{"compound": "CdSnP2 chalcopyrite", "method": "r²SCAN", "volume [A^3/atom]": 25.5}
{"compound": "intermetallic WAl", "space_group": "#129", "method": "r²SCAN", "volume [A^3/atom]": 15.3}
{"compound": "BiCuOTe", "space_group": "#129", "method": "r²SCAN", "volume [A^3/atom]": 19.5}
{"compound": "intermetallic YGa3", "space_group": "#194", "method": "r²SCAN", "volume [A^3/atom]": 19.2}
{"compound": "CaNi4P3 (calcium nickel phosphide)", "space_group": "#123", "method": "r²SCAN", "volume [A^3/atom]": 13.2}
{"compound": "SrWN3", "space_group": "P1", "method": "r²SCAN", "volume [A^3/atom]": 14.4}
{"compound": "SrMgAg2", "space_group": "P63/mmc", "method": "MS2", "volume [A^3/atom]": 25.7}
{"compound": "W2N3", "space_group": "C2/m", "method": "r²SCAN", "volume [A^3/atom]": 10.8}
{"compound": "RuSi2 (ruthenium silicide)", "space_group": "#64", "method": "r²SCAN", "volume [A^3/atom]": 13.9}
{"compound": "intermetallic Sc3Ga4", "space_group": "#71", "method": "r²SCAN", "volume [A^3/atom]": 18.6}
{"compound": "chromatite (CaCrO4)", "lab value": "volume 13.89 Å³/atom (diffraction)", "method": "r2SCAN+rVV10", "volume [A^3/atom]": 13.4}
{"compound": "intermetallic NbSn2", "space_group": "#70", "lab value": "volume 22.12 Å³/atom (diffraction)", "method": "r²SCAN", "volume [A^3/atom]": 22.5}